| crystal | space group | case | theory | remark | result | experiment |
|---|---|---|---|---|---|---|
| tetragonal Al1 H4 Th2 | I4/mcm | - | r2SCAN meta-GGA | - | DOS near E<sub>F</sub> (about ±0.4 eV) 0.252 states/eV per atom; Voigt–Reuss–Hill shear modulus 68.07 GPa; Hill Young's modulus E<sub>H</sub> 166.8 GPa; elastic constant C<sub>11</sub> 182.7 GPa; elastic constant C<sub>12</sub> 60.61 GPa; elastic constant C<sub>13</sub> 51.96 GPa | - |
| monoclinic F14 Hf2 Mn1 Tl2 | C2/m | - | PBE+U | - | a-axis length 9.495 angstrom; b-axis length 7.139 angstrom; unit cell dimension c 9.268 angstrom; lattice parameter β (conventional cell) 93.00 deg | - |
| monoclinic HfO<sub>2</sub> | - | - | DFT (PBEsol) | - | V/N 11 A^3/atom | volume 11.53 Å³/atom (diffraction) |
| C49 TiGe<sub>2</sub> | - | - | SCAN | doubtful: it includes the strain energy of another functional's geometry | formation energy per atom -0.5 eV per atom | - |
| trigonal ordered MgS<sub>0.5</sub>Se<sub>0.5</sub> | P3m1 | - | r2SCAN meta-GGA | - | calculated density 2.724 g/cm^3; average nearest-neighbor distance 2.486 angstrom; a-axis length 4.118 angstrom; unit cell dimension c 13.25 angstrom; avg. NN distance at the Mg site (4 neighbors) 2.511 angstrom | - |
| Au1 Br1 | - | two-dimensional structure | DFT (PBEsol) | - | CBM depth below vacuum 5.6 eV | - |
| hexagonal ordered Hf<sub>0.5</sub>Zr<sub>0.5</sub>N | P-6m2 | (0001) plane strained biaxially by +3% | r2SCAN meta-GGA | - | computed energy gap 0.0 eV | - |
| monoclinic ordered Ta<sub>0.25</sub>Nb<sub>0.75</sub>P | Pm | uniaxial strain ∥ [001]: -0.5% | DFT (PBE) | - | maximum first-shell bond length around tantalum 2.647 angstrom; mean strain normal to the load axis 0.182 % | - |
| cubic Ni3 Sc1 | Pm-3m | in the unit cell of ScPd<sub>3</sub> | DFT-LDA | - | DOS near E<sub>F</sub> (about ±0.2 eV) 1.397 states/eV per atom; average band velocity magnitude at E<sub>F</sub> 1.715 10⁵ m/s; degree of spin polarisation around E<sub>F</sub> -31.94 %; maximum spin magnetic moment on a single atom 0.155 μB | - |
| hexagonal Cu1 Mg2 Ni1 | P6<sub>3</sub>mc | - | DFT (PBE) | - | a-axis length 4.366 angstrom; unit cell dimension c 7.616 angstrom | - |
| MoSi7C8 | R3m | - | GFN1-xTB (tight binding) | - | V/N 12 A^3/atom | - |
| monoclinic Ge1 N4 Si2 | P2<sub>1</sub>/m | (010) plane strained biaxially by +0.5% | GFN1-xTB (tight binding) | - | effective mass of electrons 0.98 m₀ | - |
| trigonal Co2 Ir1 Ni1 | P3m1 | uniaxial strain ∥ [1-100]: +0.5% | DFT (PBE) | - | V/N 12 A^3/atom | - |
| CdI2-type HfSe<sub>2</sub> | - | - | GW (G0W0@PBE) | - | computed energy gap 1.0 eV | band gap 1.13 eV (n-type) |
| rock-salt LiF | - | - | r2SCAN meta-GGA | - | V/N 8 A^3/atom | volume 8.17 Å³/atom (diffraction) |
| rhombohedral ordered Cd<sub>0.625</sub>Zn<sub>0.375</sub>S<sub>0.125</sub>Se<sub>0.875</sub> | R3m | (0001) plane strained biaxially by -1.2% | DFT (PBEsol) | - | a-axis length 4.099 angstrom; unit cell dimension c 82.95 angstrom; calculated density 5.543 g/cm^3; average nearest-neighbor distance 2.513 angstrom; minimum first-shell distance around Cd 2.507 angstrom; maximum first-shell bond length around cadmium 2.632 angstrom | - |
| triclinic ordered Ta<sub>0.5</sub>Nb<sub>0.5</sub>VO<sub>4</sub> | P-1 | ferromagnetic configuration | DFT (PBE) | - | V/N 11 A^3/atom | - |
| baddeleyite-type TiO<sub>2</sub> | P2<sub>1</sub>/c | - | DFT (PBE) | - | avg. NN distance at the Ti site (7 neighbors) 2.046 angstrom | - |
| MgGe3Zn2O6 | P3m1 | - | vdW-DF-cx | doubtful | hole effective mass (harmonic mean over directions) 6.748 m₀ | - |
| cubic Al1 La1 Na1 O6 Ta1 | F-43m | - | DFT (PBEsol) | - | V/N 11 A^3/atom | - |
| rutile FeF<sub>2</sub> | - | - | CHGNet 0.3.0 (machine-learned potential) | - | bulk elastic modulus 67 GPa | bulk modulus 100 GPa (rutile, single crystal, 298 K, isothermal, K' fixed at 4.65, X-ray diffraction compression) |
| monoclinic Sb1 Sn2 | P2 | - | DFT (PBEsol) | doubtful | DOS near E<sub>F</sub> (about ±0.4 eV) 0.503 states/eV per atom | - |
| hexagonal Na2 O1 | P6<sub>3</sub>/mmc | - | GW (G0W0@LDA) | - | computed direct gap E<sub>g</sub>,dir 3.278 eV | - |
| tetragonal Ba2 N2 Zn1 | I4/mmm | (100) plane strained biaxially by -1% | MACE-MPA-0 (machine-learned potential) | - | V/N 23 A^3/atom | unstrained Ba2 N2 Zn1 (I4/mmm): volume 22.51 Å³/atom (diffraction) |